Calculated properties

We ran r²SCAN+rVV10 on Si2TeSe3 [C2, No. 5] and found that its cell volume per atom is 28 Å^3/atom. We ran r2SCAN meta-GGA on Zn3TlNaO4 [P21/c, No. 14] and found that its cell volume per atom is 15 Å^3/atom. We ran r2SCAN meta-GGA on MoTa2HfC4 [R-3m, No. 166] and found that its cell volume per atom is 11 Å^3/atom. We ran r2SCAN meta-GGA on Zr2CN [I41/amd] and found that its cell volume per atom is 13 Å^3/atom. When Hg3Ca3Sb4 [Cm, No. 8] is calculated with r2SCAN meta-GGA, the cell volume per atom is 30 Å^3/atom. We ran r²SCAN+rVV10 on Rb2Li2Mg3H2F8 [I4/mmm] and found that its cell volume per atom is 12 Å^3/atom. We ran r2SCAN meta-GGA on CrHf2C3 [P63/mmc, No. 194] and found that its cell volume per atom is 11 Å^3/atom. We ran r²SCAN+rVV10 on MgSbB2F11 [R3, No. 146] and found that its cell volume per atom is 12 Å^3/atom. We ran r2SCAN meta-GGA on BiSb7O19 [Pc, No. 7] and found that its cell volume per atom is 12 Å^3/atom. When CuAgF5 [C2/c, No. 15] is calculated with r2SCAN meta-GGA, the cell volume per atom is 13 Å^3/atom. When MgAl2S4 (magnesium thioaluminate) [I-43d, No. 220] is calculated with r2SCAN meta-GGA, the cell volume per atom is 27 Å^3/atom. Measurements on MgAl2S4 (Pnma) find a volume of 19.10 Å³/atom (diffraction). We ran DFT (PBEsol) on PdLi2H4 [I4/mmm, No. 139] and found that its cell volume per atom is 8 Å^3/atom.